Calculated properties

Formula, Symmetry, System, Functional, Volume [Å3/atom], experimental value
BaZnO, "Cmcm, #63", -, r2SCAN, 20.5, -
Sr2FeCrO5, "P-6m2, #187", -, r²SCAN+U, 15.0, -
KAl2SbO6, "C2/m, #12", NM calculation, r2SCAN, 14.5, -
CuAuGe, "F-43m, #216", -, r2SCAN, 17.8, -
V2GaSn, "Fm-3m, #225", -, r2SCAN, 16.7, -
Zn2Ga3Ge5, "P-42m, #111", -, r2SCAN, 20.8, -
GaTaO4, I41/a, -, PBEsol, 9.9, -
ZrIrSb, "F-43m, #216", -, r2SCAN, 21.1, -
Ca2SnS4, Cmmm, -, r²SCAN+rVV10, 24.9, -
bismuth vanadate (BiVO4), "Ama2, #40", -, r2SCAN, 17.8, BiVO4 (Pbcn): volume = 13.46 Å³/atom (diffraction)
Mn7Sn, "Amm2, #38", -, r2SCAN, 15.9, -
KAlBi, "P21/m, #11", -, r2SCAN, 35.1, -
K8Ru4Nb3SbO24, "Pm-3m, #221", -, r2SCAN, 12.2, -
BaSrGa2Se5, Pbca, -, r2SCAN, 28.4, -
Sr3PtN2S2, "P-1, #2", -, r2SCAN, 23.9, -
AuIrSe4, "P2/m, #10", NM calculation, r²SCAN+rVV10, 21.5, -
Pd2SnBi2, "P21/m, #11", -, r²SCAN+rVV10, 22.7, -
Ca4C3, C2/m, -, r2SCAN, 21.9, -
O1-cobalt dioxide, "P-3m1, #164", -, r²SCAN+U+rVV10, 9.8, CoO2 (Cm): volume = 10.12 Å³/atom (diffraction)
Mg2WSe4, P21/m, -, r²SCAN+rVV10, 20.6, -
vanadium dioxyfluoride (VO2F), "P21/m, #11", NM calculation, r²SCAN+U, 12.5, -
NbMn2C2, "R-3m, #166", -, r2SCAN, 10.9, -
CaCu6MnTc8O24, "R3, #146", -, r²SCAN+U+rVV10, 10.4, -
GeSeS, R-3m, -, r²SCAN+rVV10, 21.7, -